DFT results

InGa4AlN6 in P3m1, #156
functional: DFT (r2SCAN)
average volume per atom: 11.9 Å^3/atom

SnSiO4 in F-43m, #216
functional: DFT (PBE)
average volume per atom: 22.7 Å^3/atom

Sn2GeSiO8 in C2, #5
functional: MACE-MPA-0 (machine-learned potential)
average volume per atom: 18.2 Å^3/atom

YAuCu4 in F-43m, #216
functional: DFT (PBE)
average volume per atom: 15.2 Å^3/atom

Zr3Mo3GaSn in R3, #146
functional: DFT (LDA)
average volume per atom: 17.5 Å^3/atom

rock-salt CaTe in Fm-3m
functional: revPBE
average volume per atom: 33.7 Å^3/atom
expt.: volume 31.93 Å³/atom (diffraction)

Lu3ZrTe4 in Pm-3m
functional: DFT (PBE)
average volume per atom: 27.1 Å^3/atom

TaW3Si8 in Pmmm, #47, +3% equibiaxial strain in (001)
functional: DFT (PBE)
average volume per atom: 14.6 Å^3/atom

Ni3GeSi2 in Pm, #6
functional: DFT (PBEsol)
average volume per atom: 11.8 Å^3/atom

rock salt lutetium monoselenide
functional: DFT (r2SCAN)
average volume per atom: 21.9 Å^3/atom
expt.: volume 21.67 Å³/atom (diffraction)

iron(III) vanadate in Immm, #71
functional: DFT (PBE)
average volume per atom: 9.5 Å^3/atom
expt.: FeVO4 (Cmcm): volume 11.86 Å³/atom (diffraction)

Na8InHg3Pb4 in P-6m2, #187, +3% equibiaxial strain in (0001)
functional: PET-MAD-S 1.6 (machine-learned potential)
average volume per atom: 30.6 Å^3/atom

PtCu4 in R-3m, #166, +0.5% equibiaxial strain in (0001)
functional: MEAM (force field)
average volume per atom: 12.8 Å^3/atom

In4C3 in R-3m
functional: DFT (PBEsol)
average volume per atom: 16.7 Å^3/atom

TaNbP2 in Pc, #7, +0.75% equibiaxial strain in (001)
functional: SevenNet-0 (machine-learned potential)
average volume per atom: 16.2 Å^3/atom

In2PSb in Pmn2_1, #31
functional: DFT (PBE)
average volume per atom: 31.1 Å^3/atom

In5Cl9 in R-3c
functional: DFT (PBEsol)
average volume per atom: 26.9 Å^3/atom
expt.: volume 28.01 Å³/atom (diffraction)

wurtzite CuCl in P63mc
functional: DFT (PBE)
average volume per atom: 20.0 Å^3/atom
expt.: volume 21.25 Å³/atom (diffraction)

VCu2Sn in Ama2, #40
functional: DFT (PBE)
average volume per atom: 15.1 Å^3/atom

CaPtGa in Pnma, -2% uniaxial strain along [100]
functional: DFT (PBEsol)
average volume per atom: 19.3 Å^3/atom
expt.: unstrained CaPtGa (Pnma): volume 20.14 Å³/atom (diffraction)

TaNb2AsO10 in Pm, #6
functional: DFT (r2SCAN)
average volume per atom: 13.3 Å^3/atom

InAlPSb in Pmm2, #25
functional: DFT (PBEsol)
average volume per atom: 27.0 Å^3/atom

Mo2SSe3 in P3m1, #156, +2.4% [0001] uniaxial strain
functional: DFT (LDA)
average volume per atom: 19.4 Å^3/atom

CdZrCSe in P3m1, #156
functional: r²SCAN+SOC
average volume per atom: 22.9 Å^3/atom

NbV2In in Ama2, #40, +0.75% equibiaxial strain in (001)
functional: DFT (PBE)
average volume per atom: 16.8 Å^3/atom

Pb2TiTaO6 in P4/mmm, #123
functional: DFT (PBEsol)
average volume per atom: 12.7 Å^3/atom

V2CrTa3C6 in C2/m, #12, +1.6% equibiaxial strain in (100)
functional: DFT (PBEsol)
average volume per atom: 10.1 Å^3/atom

Pt2SiGe in Pmc2_1, #26, +0.5% equibiaxial strain in (001)
functional: PET-OMat-S (machine-learned potential)
average volume per atom: 16.1 Å^3/atom

Li6MgI8 in Fm-3m, #225
functional: DFT (PBE)
average volume per atom: 29.8 Å^3/atom

Mn2FeTe3 in R32, -0.75% biaxial strain in the (0001) plane
functional: PET-OMat-S (machine-learned potential)
average volume per atom: 21.4 Å^3/atom

alpha-hafnium metal
functional: MACE-MPA-0 (machine-learned potential)
average volume per atom: 22.4 Å^3/atom
expt.: volume 22.35 Å³/atom (diffraction)

MoNi3Ge2Si2 in Pm, #6
functional: MACE-MPA-0 (machine-learned potential)
average volume per atom: 13.6 Å^3/atom